PBE+D3(BJ) gives a (0001)-oriented Au3 Mg2 surface (space group P-3m1) (5.6 Å thick film) a work function of 3.8 eV. PET-OMat-S (machine-learned potential) predicts that Ga1 N5 Sc4 (space group C2/m) has a shear modulus (Hill average) of 123.6 GPa and a Young's modulus (Hill average) of 305.2 GPa. PBE gives a (0001)-oriented Ga1 P1 surface (space group R-3m) (12.9 Å thick film) a surface energy of 1.4 J/m2. Experimentally, Ga1 P1 (F-43m) has a surface energy of 0.94 J/m² ((110) face, fracture energy, fracture experiments). PBE+D4 predicts that a freestanding sheet of Ga1 In3 Se4 (space group Cm) (layer number N = 1) (remark: doubtful: it includes the strain energy of another functional's geometry) has an energy of formation of -0.4 eV/atom. r2SCAN gives a freestanding sheet of Cu1 I1 (space group P3m1) (2-layer) an ionization energy of 4.9 eV. In experiments on Cu1 I1 (F-43m), the ionisation energy is 5.2 eV. SevenNet-0 (machine-learned potential) gives Cu_Au in Au4 Ti1 (space group C2/m) (on 1 of 24 sublattice sites) a substitution energy of 0.0 eV. MS2 gives Ru3 Ta1 Ti2 (space group Cmmm) a calculated band gap of 0.0 eV. PBE gives a (010)-oriented H4 Hf1 Zr1 surface (space group C2/m) (5.3 Å thick film) a surface energy of 1.8 J/m2. PBEsol predicts that a neutral N vacancy in a sheet of AlN (32-atom cell) has a height between the outermost atoms of 0.000 Å, a mean outward shift of the defect site's first shell of neighbours of -0.117 Å and a largest shift of a host atom of 0.117 Å. optB88-vdW gives Cd1 Te1 a longitudinal speed of sound in a polycrystal of 3.156 km/s, a transverse speed of sound in a polycrystal of 1.520 km/s and an elastic Debye temperature of 153.3 K. Measurements on it find a longitudinal speed of sound of 3.35 km/s (zincblende), a transverse speed of sound of 1.7 km/s (zincblende, 300 K) and a Debye temperature of 160 K (cubic). PW91 predicts that neutral v_Au in Au1 Pt1 (space group P4/mmm) (32-atom host supercell) (remark: doubtful) has a density of states within about 0.4 eV of the Fermi level of 0.850 states/eV per atom. PBE predicts that stannite Cu2MnSnS4 (space group I-42m) has a density of states within about 0.4 eV of the Fermi level of 0.171 states/eV per atom, a spin polarisation near the Fermi level of 12.55 % and a largest spin moment on one atom of 3.934 μB. As measured, it has an ordered moment of 4.28 μB (single crystal, for Mn, 2 K, single-crystal neutron diffraction). PBE gives Cd1 Hg1 Mg2 S1 Te3 (space group Pmm2) a bulk modulus of 37 GPa. MACE-MPA-0 (machine-learned potential) gives face-centered cubic Sc a longitudinal speed of sound in a polycrystal of 5.273 km/s, a transverse speed of sound in a polycrystal of 2.941 km/s and an elastic Debye temperature of 334.6 K. As measured, Sc (P63/mmc) has a longitudinal speed of sound of 5.57 km/s (polycrystal, transducer transit time), a transverse speed of sound of 3.07 km/s (polycrystal, transducer transit time) and a Debye temperature of 346 K (calorimetric, low-temperature limit). r2SCAN predicts that neutral v_Ge (site 4 of 7) in Ge7 Si1 (space group R3m) (32-atom host supercell) has a mean outward shift of the defect site's first shell of neighbours of -0.167 Å and a largest shift of a host atom of 0.364 Å. MACE-MPA-0 (machine-learned potential) gives Al4 As3 P1 (space group P-43m) a volume of 23 Å³/atom. PW91 gives a (10-10) surface slab of Cu1 Ni1 Te2 (roughly 7 angstroms thick) a work function of 4.7 eV. PBEsol gives Ga5P2As2Sb (space group I-4m2) a lowest optical phonon at the zone centre (negative if imaginary) of 47.17 cm⁻¹. MACE-MPA-0 (machine-learned potential) predicts that Mg2 O4 Sn1 Zn1 (space group P4/mmm) has a bulk modulus of 138 GPa. r2SCAN gives a (010)-oriented Pb1 S1 Sn1 Te1 surface (space group Cm) (4.4 Å thick film) an ionization energy of 4.9 eV. PBE gives Br1 F3 Na4 (space group Pm-3m) a hole mass (harmonic mean over directions) of 1.820 m_e, a shear modulus (Hill average) of 19.05 GPa, a Young's modulus (Hill average) of 47.39 GPa, a Poisson's ratio (Hill average) of 0.244, a longitudinal speed of sound in a polycrystal of 4.576 km/s and a transverse speed of sound in a polycrystal of 2.663 km/s. GFN1-xTB (tight binding) predicts that Mo1 Ta1 W14 (space group I-42m) has a volume of 17 Å³/atom. LDA predicts that a sheet of Bi2Sb4Te9 (space group Cm) (1 layer) has a calculated smallest direct gap of 0.971 eV. optB88-vdW gives neutral v_Se in Pd1 Se2 (space group Pbca) (24-atom host supercell) a density of states within about 0.4 eV of the Fermi level of 0.582 states/eV per atom.